Computed values

MoS2, free-standing 2D crystal, double layer, interlayer rotation 180°, S at the Mo top site by r2SCAN+rVV10 -> theoretical smallest direct gap 1.870 eV
BiSbSe2Te, free-standing 2D crystal, two monolayers stacked with a 180° twist, selenium above selenium by hybrid DFT (HSE06) -> theoretical band gap 1.16 eV
BiSbSeTe2, free-standing 2D crystal, bilayer, parallel stacking, Te over Sb by DFT (LDA) (remark: doubtful) -> ionization energy 5.25 eV
TaNbAsP in Pmn21, 2/2 SL by DFT-PBE -> density 9.387 g/cm³, mean distance to the nearest neighbour 2.561 Å, lattice constant a 3.428 Å, lattice constant b 6.758 Å, lattice constant c 11.60 Å, mean distance from Nb to its 6 nearest neighbours 2.587 Å
AlInGa2As4 in P-4m2, 1/1 SL by DFT-PBEsol -> hole mass (harmonic mean over directions) 0.074 m_e
WSSe in P-6m2 by GW (G0W0 from PBE) (remark: doubtful) -> theoretical band gap 1.38 eV; vs expt.: WSSe (P3m1): optical gap = 1.89 eV (film, 1 layer, 4 K, reflectance contrast and photoluminescence)
Sc2ZrAs2S2 in Pmmm by MACE-MPA-0 (machine-learned potential) -> formation energy -1.30 eV per atom
WS2, sheet, two layers, turned 180°, S over a hollow by PBE+D3(BJ) -> lattice constant a 3.158 Å, mean distance to the nearest neighbour 2.409 Å, height between the outermost atoms 9.297 Å, spacing of the two layers' centres 6.145 Å
ZrMoN2 in P-6m2 by PET-MAD-S 1.6 (machine-learned potential) -> bulk modulus 224 GPa
GaAlSbAs in Pm, 3/3 SL by LAK (remark: doubtful: it includes the strain energy of another functional's geometry) -> formation energy -0.36 eV per atom
HfNbCN in R3m by DFT-PBE -> formation energy -1.15 eV per atom
OsAsP in P21212, 2 + 2 superlattice by DFT-PBEsol -> mean distance from As to its 4 nearest neighbours 2.430 Å
GaTe, sheet, two layers, turned 180°, Te over Ga by HSE06@PBE -> ionization energy 5.15 eV
BeFeCoSi in F-43m by DFT-PBEsol -> lattice constant a 5.317 Å, density 6.712 g/cm³, mean distance to the nearest neighbour 2.302 Å, mean distance from Co to its 8 nearest neighbours 2.302 Å
ordered W0.25Mo0.75 in P4/mmm by DFT-PBE -> theoretical band gap 0.00 eV
Zn2SeTe in P3m1 by DFT (r2SCAN) -> electron effective mass 0.14 electron masses
cubic BaTiO3 in Pm-3m by DFT-PBEsol -> electron effective mass 0.57 electron masses; vs expt.: BaTiO3 (phase not stated): electron mass = 10 m_e (smallest effective mass, slightly oxygen-deficient)
TiNbTa2Si8 in C222, 1/1 SL by PET-OMAD-S (machine-learned potential) -> volume 14.2 Å³ per atom
SrCaN in P2/m, 1/1 SL by DFT (r2SCAN) -> formation energy -0.80 eV per atom
BiSbSe3, free-standing 2D crystal by PBE+D4 -> formation energy -0.26 eV per atom
ordered PtSe0.5Te0.5, free-standing 2D crystal, double layer, interlayer rotation 180°, Se at the Te top site by PBE+D3(BJ) -> theoretical band gap 0.00 eV
ordered AlSe0.5S0.5, free-standing 2D crystal, double layer, interlayer rotation 180°, Se at the S top site by BLYP+D3 (remark: doubtful) -> electron affinity 3.51 eV
CsLaHfZrO6 in Amm2, 2/2 SL by DFT-PBE -> volume 14.8 Å³ per atom
ZrSnSe2S2 in Pm, 1 + 1 superlattice by PBE+D3(BJ) -> density of states within about 0.4 eV of the Fermi level 0.181 states/eV per atom